hybrid DFT (HSE06) predicts that triclinic LaNiO$_4$ (P$\bar{1}$, #2) (+1% uniaxial strain parallel to [001]) (remark: doubtful) has a calculated energy gap of 2.21 eV.

HISS predicts that orthorhombic Al$_4$AsBi$_3$ (Pmm2, #25) (with the lattice vectors of Al$_4$AsSb$_3$) has a calculated energy gap of 1.02 eV.

hybrid DFT (HSE06) gives orthorhombic Sn$_2$OFI (Cmme, #67) a calculated energy gap of 2.25 eV.

SCAN gives tetragonal AlN (P4$_2$/mnm, #136) a calculated energy gap of 4.53 eV. Measurements on AlN (P63mc) find a band gap of 6.02 eV.

revPBE0 predicts that cooperite (PtS) (+2.25% shear deformation between [110] and [001]) has a calculated energy gap of 2.39 eV. In the lab, unstrained PtS (P42/mmc) shows a band gap of 1.4 eV (powder, diffuse reflectance).

HSE06+D3 predicts that trigonal ZrSnSSe$_3$ (P3m1, #156) (1 GPa) has a calculated energy gap of 1.21 eV.

hybrid DFT (HSE06) gives tetragonal Ti$_2$Ag (I4/mmm, #139) (-0.5% uniaxial strain parallel to [001]) a calculated energy gap of 0.00 eV.

DFT (PBEsol) gives LiGaH (R-3m) a calculated energy gap of 0.39 eV.

hybrid DFT (HSE06) predicts that TaNi4Al5 (P4/mmm) has a calculated energy gap of 0.00 eV.

DFT (r2SCAN) predicts that rhombohedral Ba$_3$Mn$_2$O$_8$ (R$\bar{3}$m, #166) has a calculated energy gap of 1.70 eV.

TPSSh predicts that Ca5TeSe4 (Immm) has a calculated energy gap of 2.42 eV.

mBEEF gives Sr2Ta2O7 (Cmcm) (+1.12% shear strain between [100] and [001]) a calculated energy gap of 3.36 eV. In experiments on unstrained Sr2Ta2O7 (Cmcm), the band gap is 4.5 eV.

hybrid DFT (HSE06) predicts that cubic ordered Mg$_{0.75}$Zn$_{0.25}$O (P$\bar{4}$3m, #215) has a calculated energy gap of 4.34 eV.

DFT (PBEsol) predicts that monoclinic Ba$_2$Ti$_3$O$_8$ (C2/m, #12) has a calculated energy gap of 2.70 eV.

hybrid DFT (HSE06) predicts that rhombohedral RbAlIn$_2$I$_6$ (R3, #146) has a calculated energy gap of 2.65 eV.

DFT (LDA) predicts that hexagonal Mo$_3$Rh$_2$Ni (P$\bar{6}$m2, #187) has a calculated energy gap of 0.00 eV.